Simulation summary

Within GGA-PBEsol, rocksalt lithium iodide (+1% uniaxial strain along [001]) is found to have a lowest optical phonon at the zone centre (negative if imaginary) of 142.4 cm⁻¹. 3C-SiC (space group F-43m) (+2% uniaxial strain along [001], other dimensions held) was studied in mBJ, where its mean electron mass equals 0.33 m_e. As measured, unstrained SiC (zincblende, F-43m) has an electron mass of 0.31 m_e. α-Ti (space group P63/mmc) was studied in r²SCAN, where its bulk modulus equals 118 GPa. Experimentally, it has a bulk modulus of 108.4 GPa (α). Within GGA-PBEsol, hexagonal indium nitride is found to have a shear modulus (Hill average) of 54.20 GPa, a Young's modulus (Hill average) of 143.6 GPa, an elastic constant C11 of 215.8 GPa, an elastic constant C12 of 107.7 GPa, an elastic constant C13 of 88.95 GPa and an elastic constant C33 of 223.0 GPa. Experimentally, it has a C12 of 104 GPa (wurtzite, 300 K). Experimentally, InN (P63mc) has a C11 of 225 GPa (film, grazing-incidence inelastic x-ray scattering), a C13 of 108 GPa (film, grazing-incidence inelastic x-ray scattering) and a C33 of 265 GPa (film, grazing-incidence inelastic x-ray scattering).